- In2SnTe [I-42d]: Boltzmann equation in the hybrid HSE06 off-diagonal share of the lattice thermal conductivity at 300 K in an HSE06 BTE calculation 2.00 %, ratio of κ_L along the most conductive direction to that along the least conductive at 300 K (Boltzmann transport, HSE06) 1.10, κ_L along the lowest-κ direction at 300 K (HSE06, BTE) 3.76 W/mK, average phonon linewidth-to-frequency ratio at 300 K from the Boltzmann transport equation with HSE06 1.80 %, average lattice thermal conductivity at 300 K (HSE06) 4 W/mK
- ordered In2Se0.5S2.5 [Pmmn]: r²SCAN+rVV10 volumetric mass density 4.77 g/cm³, energy relative to competing phases 69 meV atom⁻¹, cohesion energy 3.54 eV atom⁻¹
- V2TiC2 [Immm]: r2SCAN volumetric mass density 5.22 g/cm³, energy relative to competing phases 13 meV atom⁻¹, cohesion energy 6.58 eV atom⁻¹, N(E_F) 0.36 per eV per atom
- InNaCl3 [P21], (010) face: r2SCAN surface energy σ 0.18 J m-2
- HgLu2O4 [P-3m1], temperature: 300: Boltzmann equation in the hybrid HSE06 direction-averaged lattice thermal conductivity κ_lat at 300 K from the HSE06 phonon BTE 5.44 W/mK, phonon thermal conductivity κ_ph at 300 K in the direction of poorest heat conduction, calculated with HSE06 5.32 W/mK, ratio of κ_L along the most conductive direction to that along the least conductive at 300 K (Boltzmann transport, HSE06) 1.07, average phonon linewidth-to-frequency ratio at 300 K from the Boltzmann transport equation with HSE06 2.50 %, off-diagonal share of the lattice thermal conductivity at 300 K in an HSE06 BTE calculation 3.00 %
- Ti3Sb [I4/mcm]: r2SCAN shear modulus μ 61 GPa, Young's modulus of elasticity 154 GPa
- FeB-type CuY: r²SCAN+rVV10 formation energy -0.23 eV atom⁻¹ [expt.: CuY (Pm-3m): formation enthalpy = -39 kJ/mol]
- BaC4O4 [I4/mcm]: HSE06 computed direct gap E_g^dir 4.25 eV
- Y6TeO12 [R-3], (0001) face: r2SCAN surface energy σ 0.97 J m-2
- BaSnGe3O9 [P-6c2]: r2SCAN volumetric mass density 4.79 g/cm³, energy relative to competing phases 7 meV atom⁻¹, cohesion energy 5.13 eV atom⁻¹
- Y2Ca2O5 [Cmce]: HSE06 computed band gap E_g 5.32 eV
- GdSbTe3 [R3m], temperature: 300: Boltzmann equation in PET-OMat, on a structure that the potential relaxed and DFT didn't mean relative phonon linewidth at 300 K (BTE, machine-learning potential) 1.65 %, fractional contribution of the wave-like channel to κ_ph at T = 300 K from the BTE using a machine-learning potential (MLP) 3.13 %, τ_4ph⁻¹/τ_tot⁻¹ for heat-carrying phonons at T = 300 K (machine-learned potential, Boltzmann equation) 9.8 %, phonon mean free path at 50% cumulative lattice thermal conductivity at 300 K (BTE, machine-learning potential) 29.7 nm